Crystal & Symmetry & Method & Result & experimental value \\
\hline
Sc₃Zr₃N₂S₄ & R3m & DFT (r2SCAN) & modulus of elasticity in shear 97.6 GPa; elastic modulus 240 GPa & - \\
Gd₃GaO₆ & Cmc2₁ & hybrid DFT (HSE06) & volume 13.9 Å³ per atom & volume = 13.89 Å³/atom (diffraction) \\
Cr₃SeCl₇ & P3m1 & r²SCAN+rVV10 & computed electronic band gap 1.99 eV & - \\
cubic Ca2Sn & Fm-3m & r²SCAN, from the elastic constants & longitudinal elastic wave velocity of the polycrystalline aggregate 4.57 km s⁻¹; polycrystalline transverse sound velocity 2.75 km s⁻¹; Debye characteristic temperature from elastic data 274 K & - \\